rVV10 predicts that trigonal TiPt2S2Se4 (P3m1, no. 156) (-0.5% biaxial strain parallel to (0001)) (remark: without LO-TO splitting) has a highest phonon wavenumber at q = 0 (without LO–TO splitting) of 303 cm^-1.

PBEsol gives monoclinic ordered Al0.75In0.25P (Cm, no. 8) a polycrystalline longitudinal sound velocity of 6.628 km/s, an aggregate shear-wave velocity VS of 3.627 km/s and a ΘD (elastic) of 432.7 K.

r2SCAN gives trigonal MgBeSbH (P3m1, no. 156) a formation enthalpy of -0.08 eV/atom.

MS2 predicts that rhombohedral magnesium cyanamide (R-3m, no. 166) (-1% biaxial strain parallel to (11-20)) has a calculated direct band gap of 4.768 eV.

r2SCAN gives tetragonal Sr4Sb2O (I4mm, no. 107) (+1.2% biaxial strain parallel to (001)) (remark: without LO-TO splitting) a highest phonon wavenumber at q = 0 (without LO–TO splitting) of 280 cm^-1.

M06-SX predicts that tetragonal Cs2SrZnI2Br4 (I4/mmm, no. 139) has a calculated direct band gap of 3.938 eV and an orientationally averaged effective hole mass (harmonic average) of 1.066 m_e.

r²SCAN+rVV10 predicts that orthorhombic FeC4O4 (Ibam, no. 72) (remark: without LO-TO splitting) has a highest phonon wavenumber at q = 0 (without LO–TO splitting) of 2174 cm^-1.

r²SCAN+rVV10 gives monoclinic Sc2CuAgSn2S6 (Cm, no. 8) an orientationally averaged effective hole mass (harmonic average) of 0.574 m_e.

SevenNet-l3i5 (machine-learned potential) gives monoclinic Ba2SrPbPt2O6 (Cm, no. 8) (remark: without LO-TO splitting) a highest phonon wavenumber at q = 0 (without LO–TO splitting) of 556 cm^-1.

optB88-vdW predicts that triclinic Au2AsPSe8 (P1, no. 1) (remark: doubtful) has an average electron effective mass of 0.55 m_e.

r2SCAN gives tetragonal CaSnN2 (P4/nmm, no. 129) (remark: without LO-TO splitting) a highest phonon wavenumber at q = 0 (without LO–TO splitting) of 725 cm^-1.

PBEsol predicts that monoclinic Na2CdGeSe3S (Cm, no. 8) has an incompressibility of 29 GPa.

mBJ predicts that MgCd2ZnS4 (Pmm2) has a calculated direct band gap of 3.232 eV.

HSE06 predicts that tetragonal ordered Ge0.75Si0.25 (P-4m2, no. 115) (+3% uniaxial strain parallel to [001]) has a calculated band gap of 0.76 eV.

v2-sregTM predicts that orthorhombic B3NP2 (Imm2, no. 44) (+2.4% uniaxial strain parallel to [001]) has a calculated direct band gap of 1.236 eV.

LDA gives TaHfVN3 (P-6) a DOS near EF (about ±0.2 eV) of 0.349 states/eV per atom.

LDA gives tetragonal Mo2Ru (I4/mmm, no. 139) an average volume per atom of 14.5 Å³ per atom.

WC gives rhombohedral Hf2TaV3N6 (R32, no. 155) (at the lattice parameters of Hf2TaNb3N6) a DOS near EF (about ±0.4 eV) of 0.489 states/eV per atom.

PBEsol gives hexagonal BaMg3S4 (P63/mmc, no. 194) an incompressibility of 66 GPa.

MACE-MPA-0 (machine-learned potential) gives cubic Sc3GeO (Pm-3m, no. 221) an incompressibility of 88 GPa.

Experiment gives SiO2 (P42/mnm) an optical gap of 8.75 eV (single crystal, 290 K, optical absorption threshold). DD-PBE0 predicts that SiO2 (Pnma) has a calculated direct band gap of 9.752 eV.

MS-B86bl predicts that rhombohedral ordered AlP0.5Sb0.5 (R3m, no. 160) (at p = 4 GPa) has an average volume per atom of 23.8 Å³ per atom.

HISS gives Cu2HgSiSe2S2 (Fmm2) an orientationally averaged effective hole mass (harmonic average) of 0.473 m_e and a ΔE_mix vs. I-42m Cu2HgSiS4 and I-42m Cu2HgSiSe4 of 7.134 meV per atom.

PBEsol gives MgCuAl (Imma) an average volume per atom of 15.5 Å³ per atom.

PET-OMAD-S (machine-learned potential) predicts that epsilon-nickel nitride (under biaxial strain of +2.4% in the (10-10) plane, other dimensions fixed) has a strain energy of 15.23 meV per atom and a mean biaxial stress (tension positive) of 10.06 GPa.

r2SCAN predicts that triclinic Be2Zn3CdSe4Te2 (P1, no. 1) has a calculated band gap of 1.99 eV.

MS0 predicts that MgScIrSn (F-43m) has a formation enthalpy of -0.59 eV/atom.

r2SCAN gives monoclinic Pb4Se2STe (Cm, no. 8) (+2% uniaxial strain parallel to [001]) a lowest zone-centre optic mode frequency (negative when imaginary) of 24.99 cm^-1.

HSE06 gives cubic triiron silicide (Fm-3m, no. 225) (-2.4% uniaxial strain parallel to [110]) a lowest zone-centre optic mode frequency (negative when imaginary) of 187.4 cm^-1.

PBEsol gives hexagonal Ta4ZnGeC2 (P-6m2, no. 187) a DOS near EF (about ±0.2 eV) of 0.412 states/eV per atom, an arithmetic mean of the Voigt and Reuss shear moduli of 107.8 GPa, a Young's modulus (Voigt–Reuss–Hill average) of 275.1 GPa, an elastic stiffness coefficient c11 of 332.4 GPa, an elastic stiffness coefficient c12 of 130.6 GPa and an elastic stiffness coefficient c13 of 158.5 GPa.

PET-OMAD-S (machine-learned potential) gives SrAgI5Br (P1) an average volume per atom of 40.2 Å³ per atom.

PBEsol predicts that Ba3Mg3AsP2H3 (R3) (remark: without LO-TO splitting) has a highest phonon wavenumber at q = 0 (without LO–TO splitting) of 905 cm^-1.